Calculations on stannite-type Cu2HgSnS4 with vdW-DF3-opt1 yield a volume of 21.2 Å³ per atom.

Experimentally, LaCuO2 (R-3m) has a volume of 18.10 Å³/atom (diffraction). Calculations on LaCuO2 (P63/mmc, #194) with OFR2 yield a volume of 17.7 Å³ per atom.

Calculations on CaCuZn (Imma, #74) with r²SCAN+SOC yield a volume of 18.3 Å³ per atom.

Calculations on BaScSb (P4/nmm, #129) with PET-OMat-S (machine-learned potential) yield a volume of 33.7 Å³ per atom.

With MACE-MPA-0 (machine-learned potential), we obtain for La2Pb2S3OCl2 (Pm, #6) a volume of 32.3 Å³ per atom.

With DFT (r2SCAN), we obtain for ScInAl2O6 (P-3m1) a volume of 10.6 Å³ per atom.

With r²SCAN50, we obtain for YCrF6 (R-3, #148) a volume of 16.5 Å³ per atom.

With rMS-RPBEl, we obtain for Ru2Pt (R32) a volume of 13.9 Å³ per atom.

Calculations on SrCa2O3 (P-3m1) (at 6 GPa) with DFT (LDA) yield a volume of 13.4 Å³ per atom.

With PET-OMat-S (machine-learned potential), we obtain for CaSn2Se3 (I4/mmm, #139) a volume of 27.6 Å³ per atom.

Calculations on Ca2AuGa3 (Cm, #8) (under uniaxial strain of -1.6% in the [001] direction) with DFT (r2SCAN) yield a volume of 20.9 Å³ per atom.

With DFT-PBEsol, we obtain for NaScTiPbO6 (R3) a volume of 12.0 Å³ per atom.